{"formula": "sphalerite-type CdSe", "xc": "PBE+D3(BJ)", "mean atomic volume [Å³/atom]": 28.8, "experiment": "CdSe (P63mc): volume = 28.05 Å³/atom (diffraction)"}
{"formula": "ZrN", "sg": "P63/mmc", "xc": "revPBE", "mean atomic volume [Å³/atom]": 14.4, "experiment": "ZrN (Fm-3m): volume = 11.99 Å³/atom (diffraction)"}
{"formula": "Li2NbBiO6", "sg": "R3", "case": "+2% biaxial strain in the (0001) plane", "xc": "DFT (PBEsol)", "mean atomic volume [Å³/atom]": 13.3}
{"formula": "O2 Si1", "sg": "P1", "xc": "PET-MAD-S 1.6 (machine-learned potential)", "mean atomic volume [Å³/atom]": 17.0, "experiment": "volume = 14.74 Å³/atom (diffraction)"}
{"formula": "S5 Ta1 V1", "sg": "Pm", "case": "at a pressure of 6 GPa", "xc": "DFT (PBEsol)", "mean atomic volume [Å³/atom]": 17.5}
{"formula": "kesterite-type Cu2ZnSnSe4", "case": "biaxially strained by +2.4% in the (001) plane", "xc": "PET-MAD-S 1.6 (machine-learned potential)", "mean atomic volume [Å³/atom]": 23.6, "experiment": "unstrained Cu2ZnSnSe4 (I-42m): volume = 22.93 Å³/atom (diffraction)"}
{"formula": "ordered Sn0.25Si0.75", "sg": "Pmma", "xc": "PET-OMAD-S (machine-learned potential)", "mean atomic volume [Å³/atom]": 22.9}
{"formula": "Ca2 Mo1 Ni1 Sb4", "sg": "P-4m2", "case": "at a pressure of 6 GPa", "xc": "DFT (PBE)", "mean atomic volume [Å³/atom]": 22.4}
{"formula": "Ga6AlSb7", "sg": "Imm2", "xc": "LAK", "mean atomic volume [Å³/atom]": 30.7}
{"formula": "CdSiP2", "sg": "P3m1", "xc": "PET-MAD-S 1.6 (machine-learned potential)", "mean atomic volume [Å³/atom]": 21.9}
{"formula": "CrZrHfN3", "sg": "I4mm", "xc": "DFT (PBEsol)", "mean atomic volume [Å³/atom]": 10.8}
{"formula": "ordered Hg0.25Zn0.75S0.5Te0.5", "sg": "P3m1", "xc": "rev-vdW-DF2", "mean atomic volume [Å³/atom]": 26.4}